Calculated properties

monoclinic bismuth manganese trioxide in C2/c, #15; RPBE; length of lattice vector a 9.742 Å; length of lattice vector b 5.720 Å; c-axis lattice parameter 9.925 Å; lattice angle β 109.60 deg; vs experiment: a = 9.541, b = 5.613, c = 9.863 Å (polycrystal, 300 K, neutron powder diffraction, on the paper's own axes)
D022 niobium trialuminide; HSE06+D3; formation energy -0.54 eV/atom
Ru₄LaSb₁₂ in Im-3, #204; vdW-DF-cx; isotropic shear modulus 52.4 GPa; polycrystalline elastic modulus E 135 GPa; isotropic Poisson ratio ν 0.286; elastic stiffness constant C11 208 GPa; elastic stiffness constant C12 53.2 GPa; elastic stiffness constant C13 53.2 GPa; vs experiment: C11 = 167.6 GPa (single crystal, 77 K, ultrasound)
CuSiO3·H2O in R-3; SCAN; length of lattice vector a 14.546 Å; c-axis lattice parameter 7.726 Å; vs experiment: a = 14.61, c = 7.8 Å (dioptase (phenacite type), 298 K, X-ray diffraction)
B2 RhHf; BLYP; cell volume per atom 18.2 Å³/atom; vs experiment: volume = 16.80 Å³/atom (diffraction)
O3-lithium cobaltate; rVV10; length of lattice vector a 2.867 Å; c-axis lattice parameter 13.999 Å; vs experiment: a = 2.82, c = 14.06 Å (layered)
marcasite-type ruthenium diantimonide; MS2; cell volume per atom 21.2 Å³/atom; vs experiment: volume = 21.05 Å³/atom (diffraction)
Tl2O in R-3m; r2SCAN+D4; formation energy -0.68 eV/atom; vs experiment: formation enthalpy = -179 kJ/mol (anti-CdCl2 type)
3C-carborundum; r2SCAN+D4; cell volume per atom 10.3 Å³/atom; vs experiment: volume = 10.35 Å³/atom (diffraction)
erbium(III) chloride (ErCl₃) in C2/m, #12; optB86b-vdW; formation energy -2.50 eV/atom; vs experiment: formation enthalpy = -998.7 kJ/mol (298 K)
Ni3Ti-type Pd₃Ti; BLYP; cell volume per atom 15.9 Å³/atom; vs experiment: Pd3Ti (Pm-3m): volume = 13.94 Å³/atom (diffraction)
α-pentatantalum trisilicide; r²SCAN; cell volume per atom 15.8 Å³/atom; vs experiment: volume = 15.44 Å³/atom (diffraction)
cadmium(II) chloride (CdCl₂) in R-3m, #166; HSE06+D3; highest vibrational frequency at Γ including longitudinal-transverse optical splitting 239 1/cm
antiperovskite Ni₃MgC; PBE0; formation energy -0.10 eV/atom
cadmium silicon diphosphide (CdSiP₂) in I-42d, #122; revPBE+D3; K_0 86 GPa; vs experiment: bulk modulus = 97 GPa (chalcopyrite)
rubidium hexaiodotellurate(IV) (Rb₂TeI₆) in Fm-3m, #225; HSE06, corrected for spin-orbit coupling; formation energy -0.82 eV/atom